Calculated properties

Task: estimate the hybrid DFT (HSE06) result for double perovskite Ba2ScNbO6.
Answer: calculated E_gap 4.23 eV

Task: estimate the hybrid DFT (HSE06) result for SrAgP in P63/mmc.
Answer: calculated E_gap 0.88 eV

Q: What does GW (G₀W₀@r2SCAN) give for cubic V2SiO7 in Pa-3, no. 205 (start: r²SCAN)?
A: The calculated E_gap is 4.60 eV.

Q: What does hybrid DFT (HSE06) give for tetragonal Hg2GeS4 in I-42m, no. 121?
A: The calculated E_gap is 2.03 eV.

Q: What does DFT (r2SCAN) give for tetragonal LiAg3 in I4/mmm, no. 139?
A: The calculated E_gap is 0.00 eV.

Q: What does hybrid DFT (HSE06) give for tetragonal CuIn3P2Te2 in P-4m2, no. 115?
A: The calculated E_gap is 0.76 eV.

Q: What does hybrid DFT (HSE06) give for Ag2ZnAlF7 in Imma?
A: The calculated E_gap is 3.84 eV.

Task: estimate the DFT (r2SCAN) result for tetragonal Ti3NbIr2 in P4mm, no. 99.
Answer: calculated E_gap 0.00 eV

Q: What does G0W0 with spin-orbit coupling give for orthorhombic Ba2CaBi2 in Cmc21, no. 36?
A: The calculated E_gap is 1.34 eV.

Q: What does hybrid DFT (HSE06) give for orthorhombic Ca2BiVO6 in Cmc21, no. 36?
A: The calculated E_gap is 4.21 eV.

Q: What does DD-RSH-CAM give for tetragonal BeO in P42/mnm, no. 136?
A: The calculated E_gap is 11.32 eV.
When BeO (wurtzite, P63mc) is measured, the band gap is 10.6 eV.

Q: What does r2SCAN+rVV10 give for rhombohedral V3WTe7Se in R3m, no. 160?
A: The calculated E_gap is 0.00 eV.

Task: estimate the hybrid DFT (HSE06) result for rhombohedral HfSnO3 in R-3, no. 148.
Answer: calculated E_gap 3.03 eV

Q: What does r2SCAN+rVV10 give for tetragonal Sc8SnSb5 in I-4, no. 82?
A: The calculated E_gap is 0.00 eV.

Task: estimate the hybrid DFT (HSE06) result for orthorhombic MgAlCrO4 in Imma, no. 74.
Answer: calculated E_gap 5.20 eV

Task: estimate the DFT-PBEsol result for hexagonal TaRu7 in P-6m2, no. 187.
Answer: calculated E_gap 0.00 eV

Task: estimate the r2SCAN+rVV10 result for rhombohedral CaBi2Te4 in R-3m, no. 166.
Answer: calculated E_gap 1.04 eV

Q: What does hybrid DFT (HSE06) give for orthorhombic BaV2O6 in C222, no. 21?
A: The calculated E_gap is 4.31 eV.

Task: estimate the r2SCANh result for monoclinic Cu24NbP7Se16S16 in Cm, no. 8.
Answer: calculated E_gap 1.54 eV

Task: estimate the DD-r2SCANH with spin-orbit coupling result for tetragonal SrAg2GeS4 in I-42m, no. 121.
Answer: calculated E_gap 1.78 eV
Experiment gives SrAg2GeS4 (I-42m) a band gap of 1.73 eV (tetragonal Ag2BaGeS4 type, powder, diffuse reflectance).

Q: What does hybrid DFT (HSE06) give for triclinic CrGe15Te8Se8 in P1, no. 1?
A: The calculated E_gap is 0.90 eV.

Task: estimate the DFT (r2SCAN) result for monoclinic Cs3AcF6 in P21/c, no. 14.
Answer: calculated E_gap 6.36 eV

Task: estimate the DD-r2SCANH with spin-orbit coupling result for tetragonal CuZn2GaTe4 in I-42m, no. 121.
Answer: calculated E_gap 1.51 eV

Q: What does DFT (r2SCAN) give for tetragonal CuZn2AlSe4 in I-4, no. 82?
A: The calculated E_gap is 1.44 eV.

Task: estimate the GW (G₀W₀@r2SCAN) result for wurtzite SiC (start: r²SCAN).
Answer: calculated E_gap 3.51 eV
In experiments on SiC (P63mc), the band gap is 3.33 eV (2H, indirect, exciton gap).

Task: estimate the r2SCANh result for α-MnMoO4 in C2/m.
Answer: calculated E_gap 3.10 eV

Q: What does hybrid DFT (HSE06) give for orthorhombic HoScO3 in Pnma, no. 62 (remark: 4f levels left out)?
A: The calculated E_gap is 6.39 eV.
When HoScO3 (Pnma) is measured, the optical gap is 5.95 eV (extrapolated as a direct gap, at an unstated temperature, by spectroscopic ellipsometry, on a film).

Task: estimate the HSEsol result for tetragonal CdIn2SnAs4 in I-42m, no. 121.
Answer: calculated E_gap 0.32 eV

Task: estimate the DFT (r2SCAN) result for monoclinic La5B2 in C2/c, no. 15 (no spin).
Answer: calculated E_gap 0.00 eV

Q: What does DD-r2SCANH with spin-orbit coupling give for rhombohedral BiGaO3 in R3c, no. 161?
A: The calculated E_gap is 4.36 eV.

Task: estimate the r2SCAN+rVV10 result for perovskite NaMgF3 in Pnma, no. 62.
Answer: calculated E_gap 8.06 eV

Task: estimate the hybrid DFT (HSE06) result for LuBi3O6 in Ia-3.
Answer: calculated E_gap 3.52 eV